First-principles data

r2SCAN+D4 gives a neutral In vacancy defect (site 4 of 4) in Al<sub>3</sub>In<sub>4</sub>P<sub>7</sub> (R3m) (42-site supercell) (remark: doubtful) a calculated widest gap near the Fermi level of 0.898 eV.

DFT-r2SCAN gives the BiK<sub>2</sub>Na(10-10) surface (P6<sub>3</sub>/mmc) (14.8 Å thin film) a calculated band gap of 0.00 eV.

vdW-DF predicts that the (001) surface of Mg4YPt2 (P42/mnm) (8.9 Å film) has a work function of 3.29 eV.

DFT-HSE06 gives h-RuScSi a calculated band gap of 0.00 eV. Measurements on RuScSi (Pnma) find a band gap of 0 eV (a metal, no gap).

DFT-r2SCAN predicts that Co<sub>2</sub>HfNi<sub>2</sub>Zn<sub>2</sub>Zr (P-4m2) has a volume of 13.5 Å³/atom.

DFT (LDA) predicts that a two-dimensional (2D) nanosheet of 1T-HfS<sub>2</sub> (P-3m1) (3-layer) has a calculated band gap of 1.05 eV. When bulk HfS2 (1T layered, P-3m1) is measured, the band gap is 2.0 eV.

PET-OMat-S+D3(BJ) (machine-learned potential) gives Co replacing Ni in NiSc<sub>2</sub> (Fd-3m) (on 1 of 8 sublattice sites) a substitution energy of 0.32 eV.

DFT-PBEsol predicts that Zn substituting for Pd (site 1 of 3) in Pd3Ni5Ge4 (Pm) (1 in 6) has a substitution energy of 0.68 eV.